With r²SCAN+rVV10, we obtain for ordered AlP0.6As0.4 (#5) (cell parameters taken from Ga5P3As2) a calculated lowest direct bandgap of 2.173 eV.

Calculations on SrPdF6 (#225) (ε_biax = +2% in the (001) plane) with DFT-HSE06 yield a calculated lowest direct bandgap of 4.457 eV, a strain energy per atom of 4.649 meV per atom and an average in-plane stress (tensile positive) of 2.304 GPa.

With evGW0@PBEsol, we obtain for Mg2ZnO3 (I4/mmm) (-2.4% uniaxial strain along [110]) (remark: doubtful: differences from other cells or methods may come from unequal k-meshes, smearings or other settings) a calculated lowest direct bandgap of 5.714 eV.

With MS1, we obtain for InGa2P3 (#36) (ε_biax = +2.4% in the (100) plane) a calculated lowest direct bandgap of 1.260 eV.

Calculations on AgSnBr3 (#1) (cell parameters taken from AgSnCl3) with WC (remark: doubtful) yield a calculated lowest direct bandgap of 2.464 eV.

Calculations on CsKH2S2 (#6) (ε_biax = +1% in the (100) plane) with GW (G₀W₀@HSE06) yield a calculated lowest direct bandgap of 5.738 eV.

With r²SCAN+D3(BJ), we obtain for MgZn2Al2O6 (R3m) a calculated lowest direct bandgap of 2.850 eV.

With DFT-r2SCAN, we obtain for Cu2CdSnSTe3 (Cm) (at 1 GPa) a calculated lowest direct bandgap of 0.222 eV.

With r²SCAN50, we obtain for Hg2Zn3S2Se3 (#160) (cell parameters taken from Cd2Zn3S2Se3) a calculated lowest direct bandgap of 3.318 eV.

Calculations on rock-salt InN (Fm-3m) with DFT-PBEsol (remark: doubtful: the gap is so narrow that the bands may be crossed or inverted) yield a calculated lowest direct bandgap of 0.923 eV. In experiments on InN (wurtzite, P63mc), the band gap is 0.7 eV (298 K, approximate).

With sX-LDA, we obtain for ordered Cd0.25Zn0.75S (#25) a calculated lowest direct bandgap of 2.549 eV. Measurements on Cd0.25Zn0.75S (alloy, P63mc) find a band gap of 3.2 eV (film, optical absorption).

Calculations on Li2O (Pnma) (+1% uniaxial strain along [010]) with DFT-HSE06 yield a calculated lowest direct bandgap of 7.410 eV.